First-principles data

1. Hg3 S1 Se3 Te2 Zn3 in Cm: r2SCAN meta-GGA volume 27.4 Å³/atom
2. W5Si3 in C2/c: HSE06 hybrid DFT density of states within about 0.4 eV of the Fermi level 0.468 states/eV per atom
3. N1 Nb1 O2 Sr1 in I4cm, (100)-oriented surface, 5.5 Å film: DFT (PBEsol) electron affinity 2.18 eV
4. ScPtSn in F-43m: WC density of states within about 0.2 eV of the Fermi level 0.907 states/eV per atom, mean Fermi velocity 3.488 10⁵ m/s
5. Co2 Ge1 La1 Sc1 Si1 in Imm2: r2SCAN meta-GGA mean distance from Sc to its 8 nearest neighbours 2.767 Å
6. Ag2 Ca4 Ga1 Zn1 in R-3m, Au_{Ag} defect, 1 in 8: r2SCAN meta-GGA density of states within about 0.4 eV of the Fermi level 0.585 states/eV per atom
7. Mo1 Re1 S3 Se1 in Cm, sheet, 1 layer: r²SCAN+SOC (remark: doubtful: it includes the strain energy of another functional's geometry) formation energy -0.59 eV/atom
8. Na1 S2 Ti1, (11-20) film, about 10 Å thick, with Ag for the outermost Na: DFT (PBEsol) work function 4.53 eV
9. MgZr3 in R-3m: PET-MAD-S 1.6 (machine-learned potential) elastic constant C44 17.48 GPa, Poisson's ratio (Hill average) 0.398, longitudinal speed of sound in a polycrystal 3.952 km/s, transverse speed of sound in a polycrystal 1.626 km/s, elastic Debye temperature 192.0 K
10. C1 Hf2 N4 in P-3m1, (11-20)-oriented surface, 3.5 Å film: optB88-vdW surface energy 1.43 J/m2
11. Cu5 Ge1 Pd6 in Cmmm, (010)-oriented surface, 18.9 Å film: PET-OMAD-S (machine-learned potential) surface energy 1.61 J/m2
12. rock-salt PuSb: r2SCAN meta-GGA density of states within about 0.4 eV of the Fermi level 1.869 states/eV per atom, spin polarisation near the Fermi level 91.81 %, largest spin moment on one atom 4.981 μB; vs observed: ordered moment = 0.75 μB (single crystal, for Pu, neutron diffraction)